compound, space group, theory, result, measured
hafnium titanate, "P-1, #2", DFT-r2SCAN, pressure coefficient of the highest-frequency mode 3.5 cm-1/GPa; −∂ln ν/∂ln V for the topmost phonon mode 0.70; B 161 GPa, "HfTiO4 (columbite-type (alpha-PbO2), disordered cations, Pbcn): bulk modulus 147 GPa (ceramic, 300 K, high-pressure x-ray diffraction)"
SrZn2F6, "P-31m, #162", DFT-r2SCAN, pressure coefficient of the highest-frequency mode 7.4 cm-1/GPa; −∂ln ν/∂ln V for the topmost phonon mode 1.21; γ_min for phonon modes with ω ≥ 50 cm-1 -4.5; B 74 GPa, -
La(CN2)F, "Cmcm, #63", DFT-r2SCAN, pressure coefficient of the highest-frequency mode 6.2 cm-1/GPa; −∂ln ν/∂ln V for the topmost phonon mode 0.31; γ_min for phonon modes with ω ≥ 50 cm-1 -0.12; B 104 GPa, -
Co21Ge2B6, "Fm-3m, #225", DFT-r2SCAN, pressure coefficient of the highest-frequency mode 4.2 cm-1/GPa; −∂ln ν/∂ln V for the topmost phonon mode 1.73; γ_min for phonon modes with ω ≥ 50 cm-1 -0.15; B 237 GPa, -
LaCo2B2, "I4/mmm, #139", DFT-r2SCAN, pressure coefficient of the highest-frequency mode 4.2 cm-1/GPa; −∂ln ν/∂ln V for the topmost phonon mode 0.97; γ_min for phonon modes with ω ≥ 50 cm-1 0.63; B 141 GPa, -
delafossite YCuO2, R-3m, DFT-r2SCAN, pressure coefficient of the highest-frequency mode 6.1 cm-1/GPa; −∂ln ν/∂ln V for the topmost phonon mode 1.12; γ_min for phonon modes with ω ≥ 50 cm-1 0.0; B 124 GPa, -
Ni3RhAl4, "P4/mmm, #123", DFT-r2SCAN, pressure coefficient of the highest-frequency mode 3.3 cm-1/GPa; −∂ln ν/∂ln V for the topmost phonon mode 1.54; γ_min for phonon modes with ω ≥ 50 cm-1 1.54; B 185 GPa, -
LuCuO3, Pnma, DFT-r2SCAN, pressure coefficient of the highest-frequency mode 5.1 cm-1/GPa; −∂ln ν/∂ln V for the topmost phonon mode 1.12; γ_min for phonon modes with ω ≥ 50 cm-1 -0.28; B 143 GPa, -
beta-MgPd3, Pm-3m, DFT-r2SCAN, pressure coefficient of the highest-frequency mode 3.9 cm-1/GPa; −∂ln ν/∂ln V for the topmost phonon mode 2.22; γ_min for phonon modes with ω ≥ 50 cm-1 2.1; B 143 GPa, -
strontium triarsenide, "C2/m, #12", r2SCAN+rVV10, pressure coefficient of the highest-frequency mode 3.1 cm-1/GPa; −∂ln ν/∂ln V for the topmost phonon mode 0.56; γ_min for phonon modes with ω ≥ 50 cm-1 -0.3; B 45 GPa, -
NaCaVO4, Cmcm, DFT-r2SCAN, pressure coefficient of the highest-frequency mode 5.4 cm-1/GPa; −∂ln ν/∂ln V for the topmost phonon mode 0.47; γ_min for phonon modes with ω ≥ 50 cm-1 -11.1; B 80 GPa, -
strontium metaborate, "Pbcn, #60", DFT-r2SCAN, pressure coefficient of the highest-frequency mode 7.7 cm-1/GPa; −∂ln ν/∂ln V for the topmost phonon mode 0.30; γ_min for phonon modes with ω ≥ 50 cm-1 -1.2; B 61 GPa, -
InAlO2, R-3m, DFT-r2SCAN, pressure coefficient of the highest-frequency mode 4.9 cm-1/GPa; −∂ln ν/∂ln V for the topmost phonon mode 1.20; γ_min for phonon modes with ω ≥ 50 cm-1 -1.0; B 168 GPa, -
hexagonal Y(OH)3, P63/m, DFT-r2SCAN, pressure coefficient of the highest-frequency mode 2.2 cm-1/GPa; −∂ln ν/∂ln V for the topmost phonon mode 0.05; γ_min for phonon modes with ω ≥ 50 cm-1 -7.63; B 80 GPa, -
hexagonal GST-147, "P-3m1, #164", r2SCAN+rVV10, pressure coefficient of the highest-frequency mode 2.3 cm-1/GPa; −∂ln ν/∂ln V for the topmost phonon mode 0.40; γ_min for phonon modes with ω ≥ 50 cm-1 0.1; B 31 GPa, -
V2O5, Cmcm, r2SCAN+rVV10, pressure coefficient of the highest-frequency mode -1.1 cm-1/GPa; −∂ln ν/∂ln V for the topmost phonon mode -0.03; γ_min for phonon modes with ω ≥ 50 cm-1 -1.6; B 24 GPa, V2O5 (Pmmn): bulk modulus 50 GPa
cubic hafnium tungstate, -, DFT-r2SCAN, pressure coefficient of the highest-frequency mode 9.0 cm-1/GPa; −∂ln ν/∂ln V for the topmost phonon mode 0.89; γ_min for phonon modes with ω ≥ 50 cm-1 -8.4; B 103 GPa, "bulk modulus 69 GPa (α, 298 K)"
MoAl12, "Im-3, #204", DFT-r2SCAN, pressure coefficient of the highest-frequency mode 5.5 cm-1/GPa; −∂ln ν/∂ln V for the topmost phonon mode 1.36; γ_min for phonon modes with ω ≥ 50 cm-1 -0.1; B 95 GPa, -
ScIr3Si7, "R-3c, #167", DFT-r2SCAN, pressure coefficient of the highest-frequency mode 3.7 cm-1/GPa; −∂ln ν/∂ln V for the topmost phonon mode 1.59; γ_min for phonon modes with ω ≥ 50 cm-1 0.46; B 195 GPa, -
Ag2CdGeS4, I-42m, DFT-r2SCAN, pressure coefficient of the highest-frequency mode 7.8 cm-1/GPa; −∂ln ν/∂ln V for the topmost phonon mode 1.30; γ_min for phonon modes with ω ≥ 50 cm-1 0.0; B 62 GPa, -
divanadium carbide, "P-3m1, #164", DFT-r2SCAN, pressure coefficient of the highest-frequency mode 3.0 cm-1/GPa; −∂ln ν/∂ln V for the topmost phonon mode 1.06; γ_min for phonon modes with ω ≥ 50 cm-1 1.06; B 238 GPa, -
cesium manganese chloride, "R-3m, #166", r2SCAN+U+rVV10, pressure coefficient of the highest-frequency mode 16.2 cm-1/GPa; −∂ln ν/∂ln V for the topmost phonon mode 1.37; γ_min for phonon modes with ω ≥ 50 cm-1 0.3; B 25 GPa, -
La2TiO5, Pnma, DFT-r2SCAN, pressure coefficient of the highest-frequency mode 4.0 cm-1/GPa; −∂ln ν/∂ln V for the topmost phonon mode 0.59; γ_min for phonon modes with ω ≥ 50 cm-1 -1.6; B 123 GPa, -
gamma-orthorhombic boron, -, DFT-r2SCAN, pressure coefficient of the highest-frequency mode 5.3 cm-1/GPa; −∂ln ν/∂ln V for the topmost phonon mode 1.00; γ_min for phonon modes with ω ≥ 50 cm-1 0.07; B 225 GPa, bulk modulus 227 GPa (γ (orthorhombic))
Cu2MgSiS4, "I-42m, #121", DFT-r2SCAN, pressure coefficient of the highest-frequency mode 6.7 cm-1/GPa; −∂ln ν/∂ln V for the topmost phonon mode 1.09; γ_min for phonon modes with ω ≥ 50 cm-1 -1.0; B 81 GPa, -
HoPdZn, P-62m, DFT-r2SCAN, pressure coefficient of the highest-frequency mode 4.0 cm-1/GPa; −∂ln ν/∂ln V for the topmost phonon mode 2.29; γ_min for phonon modes with ω ≥ 50 cm-1 1.0; B 100 GPa, -
GaAlS3, "Cc, #9", DFT-r2SCAN, pressure coefficient of the highest-frequency mode 5.2 cm-1/GPa; −∂ln ν/∂ln V for the topmost phonon mode 0.36; γ_min for phonon modes with ω ≥ 50 cm-1 0.1; B 35 GPa, -
Mg14MnVO16, P4/mmm, r2SCAN+U, pressure coefficient of the highest-frequency mode 3.5 cm-1/GPa; −∂ln ν/∂ln V for the topmost phonon mode 0.92; γ_min for phonon modes with ω ≥ 50 cm-1 0.35; B 167 GPa, -
CdAlBiTe, "R3m, #160", r2SCAN+rVV10, pressure coefficient of the highest-frequency mode 7.2 cm-1/GPa; −∂ln ν/∂ln V for the topmost phonon mode 1.06; γ_min for phonon modes with ω ≥ 50 cm-1 0.9; B 44 GPa, -
tungsten sulfoselenide, "P-3m1, #164", r2SCAN+rVV10, pressure coefficient of the highest-frequency mode 4.0 cm-1/GPa; −∂ln ν/∂ln V for the topmost phonon mode 0.38; γ_min for phonon modes with ω ≥ 50 cm-1 0.16; B 41 GPa, -
La3CuSiS7, "P63, #173", DFT-r2SCAN, pressure coefficient of the highest-frequency mode 4.8 cm-1/GPa; −∂ln ν/∂ln V for the topmost phonon mode 0.58; γ_min for phonon modes with ω ≥ 50 cm-1 0.49; B 66 GPa, -
LaRh3Ga2, "P6/mmm, #191", DFT-r2SCAN, pressure coefficient of the highest-frequency mode 4.0 cm-1/GPa; −∂ln ν/∂ln V for the topmost phonon mode 2.15; γ_min for phonon modes with ω ≥ 50 cm-1 -2.0; B 151 GPa, -